Computed values

compound & symmetry & system & functional & remark & theoretical bandgap [eV] & expt. \\
\hline
monoclinic PbTi$_3$O$_7$ (lead titanium oxide) & P2$_1$/m, no. 11 & - & HSE06 hybrid DFT & - & 3.29 & - \\
tetragonal CuInSnS$_4$ (copper indium tin sulfide) & P4$_3$22, no. 95 & - & HSE06 hybrid DFT & - & 1.75 & CuInSnS4 (alloy, Fd-3m): band gap = 1.58 eV (80 K, photoluminescence) \\
tetragonal AgZnGaS$_3$ (silver zinc gallium sulfide) & I$\bar{4}$2d, no. 122 & - & HSE06 hybrid DFT & - & 2.33 & - \\
rhombohedral BaAl$_2$O(BO$_3$)$_2$ & R32, no. 155 & - & HSE06 hybrid DFT & - & 6.38 & optical gap = 6.19 eV \\
SrTeO4 & Pbcn & - & HSE06 hybrid DFT & - & 4.44 & - \\
triclinic Bi$_3$SbO$_7$ & P$\bar{1}$, no. 2 & - & HSE06 hybrid DFT & - & 3.65 & band gap = 2.71 eV (powder, UV-vis diffuse reflectance) \\
tetragonal SiAs$_4$Se$_8$ & P$\bar{4}$, no. 81 & - & HSE06 hybrid DFT & - & 1.81 & - \\
triclinic AgAu$_3$In$_4$Te$_8$ (silver gold indium telluride) & P1, no. 1 & - & HSE06 hybrid DFT & without spin-orbit coupling & 0.28 & - \\
tetragonal Nb$_5$Se$_4$ (niobium selenide) & I4/m, no. 87 & - & r²SCAN+rVV10 & - & 0.00 & band gap = 0 eV (a metal, no gap) \\
tetragonal BaMg$_4$Ge$_3$ (barium magnesium germanide) & P4/mmm, no. 123 & - & r²SCAN+rVV10 & - & 0.00 & - \\
monoclinic HfWO$_4$ (hafnium tungsten oxide) & P2/c, no. 13 & - & r2SCAN meta-GGA & - & 0.21 & - \\
cubic V-Mo-Ru compound V$_2$MoRu & Fm$\bar{3}$m, no. 225 & - & r2SCAN meta-GGA & - & 0.00 & - \\
hexagonal Zr-Ta-Ni compound ZrTaNi$_6$ & P$\bar{6}$m2, no. 187 & - & r2SCAN meta-GGA & - & 0.00 & - \\
Pb16AuZr15O48 & P1 & - & HSE06 hybrid DFT & - & 1.97 & - \\
monoclinic Mg-Pd-Au compound MgPdAu$_4$ & C2/m, no. 12 & - & r2SCAN meta-GGA & - & 0.00 & - \\
monoclinic Ag$_2$Ga$_2$TeSe$_3$ & C2, no. 5 & - & HSE06 hybrid DFT & - & 1.32 & - \\
orthorhombic Bi$_2$O$_2$(SO$_4$) & Pnma, no. 62 & - & r²SCAN+rVV10 & - & 3.11 & - \\
orthorhombic K$_2$RuONBr$_5$ & Pnma, no. 62 & - & HSE06 hybrid DFT & - & 3.11 & - \\
triclinic AuMo$_7$Se$_{16}$ (gold molybdenum selenide) & P1, no. 1 & - & r²SCAN+rVV10 & - & 0.15 & - \\
rhombohedral YInTe$_2$ (yttrium indium telluride) & R$\bar{3}$m, no. 166 & - & HSEsol & - & 0.14 & - \\
monoclinic AuPO$_4$ (gold(III) phosphate) & C2/c, no. 15 & - & HSE06 hybrid DFT & - & 3.66 & - \\
monoclinic Gd$_3$(BO$_3$)$_2$F$_3$ & C2/c, no. 15 & - & r2SCAN meta-GGA & - & 4.63 & - \\
Cs12YHg12Sb11Se36 & Cm & no spin & HSEsol & - & 1.85 & - \\
hexagonal Te$_2$Se & P6$_3$mc, no. 186 & - & r²SCAN+D4 & - & 0.65 & - \\